Formula  Space group  measured  Method  Compressional wave velocity vp [km/s]  Transverse sound velocity [km/s]  Debye characteristic temperature [K]
antifluorite Mg2Ge  #225  Debye temperature 492 K (from elastic constants measured by sound velocities at 80-300 K)  revTPSS  6.03  3.80  447
beta-GaS  -  Debye temperature 215 K (hexagonal)  OFR2  3.58  2.14  205
YCo3B2  P6/mmm  Debye temperature 573 K (calorimetric, specific heat)  rev-vdW-DF2  7.20  4.15  620
Al  -  longitudinal speed of sound 6300 m/s (typical value), transverse speed of sound 3.04 km/s (polycrystal, 295 K), Debye temperature 428 K (low-temperature value)  MS2  6.61  3.23  428